Calculations on TaP (tantalum phosphide) (I41md, tetragonal) (-0.8% axial strain in the [110] direction) with r2SCAN meta-GGA yield a lattice constant a of 3.309 Å, a lattice parameter c of 11.45 Å, a ρ_calc of 11.23 g/cm^3, a mean distance to the closest neighbouring atom of 2.520 Å, a smallest first-neighbour distance of tantalum of 2.520 Å and a longest center-to-vertex distance in the Ta coordination polyhedron of 2.537 Å. In experiments on unstrained TaP (I41md), the density is 11.1 g/cm³ (given as specific gravity). In experiments on unstrained TaP (body-centred tetragonal, non-centrosymmetric, I41md), a = 3.32, c = 11.34 Å (single crystal, 300 K, x-ray diffraction).
With r2SCAN meta-GGA, we obtain for TaMoSi (P-62m, hexagonal) a lattice constant a of 6.913 Å, a lattice parameter c of 3.313 Å, a ρ_calc of 11.08 g/cm^3 and a mean distance to the closest neighbouring atom of 2.556 Å.
With r2SCAN meta-GGA, we obtain for wurtzite InAs (P63mc) (+1.6% uniaxial strain along [0001]) a lattice constant a of 4.297 Å, a lattice parameter c of 7.196 Å, a ρ_calc of 5.477 g/cm^3, a mean distance to the closest neighbouring atom of 2.647 Å, a smallest first-neighbour distance of arsenic of 2.647 Å and a longest center-to-vertex distance in the As coordination polyhedron of 2.674 Å. Experimentally, unstrained InAs (sphalerite, F-43m) has a density of 5.66 g/cm³. Experimentally, unstrained InAs (wurtzite, P63mc) has a = 4.274 Å.
Calculations on Ca2HfZrP4 (P2/m, monoclinic) with r2SCAN meta-GGA yield a lattice constant a of 6.661 Å, a unit-cell parameter b of 3.844 Å, a lattice parameter c of 6.960 Å, a ρ_calc of 4.657 g/cm^3, a mean distance to the closest neighbouring atom of 2.712 Å and an angle between the a and c axes of the conventional cell of 108.6 °.
With r²SCAN+D3(BJ), we obtain for ZrSn2S3Se3 (P3m1, trigonal) ((0001) biaxial strain, ε = +0.5%) a lattice constant a of 3.763 Å, a lattice parameter c of 18.14 Å, a ρ_calc of 4.938 g/cm^3, a mean distance to the closest neighbouring atom of 2.636 Å, a smallest first-neighbour distance of selenium of 2.689 Å and a longest center-to-vertex distance in the Se coordination polyhedron of 2.694 Å.
Calculations on ZrVW (Imma) with r2SCAN meta-GGA yield a lattice constant a of 5.264 Å, a unit-cell parameter b of 5.330 Å, a lattice parameter c of 7.464 Å, a ρ_calc of 10.34 g/cm^3, a mean distance to the closest neighbouring atom of 2.790 Å and an average bond length from V to its 6 closest atoms of 2.651 Å.
With r2SCAN meta-GGA, we obtain for LiAuC2 (P-6m2, hexagonal) a lattice constant a of 3.785 Å, a lattice parameter c of 5.201 Å, a ρ_calc of 5.867 g/cm^3 and a mean distance to the closest neighbouring atom of 1.683 Å.
Calculations on Ba2AlTaO6 (barium aluminum tantalate) (Fm-3m, cubic) (at a pressure of 8 GPa) with r2SCAN meta-GGA yield a lattice constant a of 7.866 Å, a ρ_calc of 7.897 g/cm^3, a mean distance to the closest neighbouring atom of 2.114 Å, a smallest first-neighbour distance of barium of 2.781 Å, a longest center-to-vertex distance in the Ba coordination polyhedron of 2.781 Å and a (V − V_0)/V_0 of -4.011 %.